Simulation summary

compound	space group	method	result	experiment
cubic MnAu2Ga	Fm-3m	r2SCAN+SOC	density of states N(E) averaged over approximately E_F ± 0.2 eV 0.364 states/eV per atom; highest spin magnetic moment among all atomic sites 4.141 μ_B; max. abs. orbital moment on a single atom 0.013 μ_B	-
orthorhombic SrBi2S4	Cmcm	DFT-PBEsol	calculated direct gap E_g,dir 0.929 eV	-
rhombohedral Mg2Zn5S7	R3m	DFT-PBEsol	calculated bandgap energy 2.20 eV	-
PbTe	P63/mmc	DFT (LDA)	mean atomic volume 39.8 Å³/atom	PbTe (Fm-3m): volume = 33.73 Å³/atom (diffraction)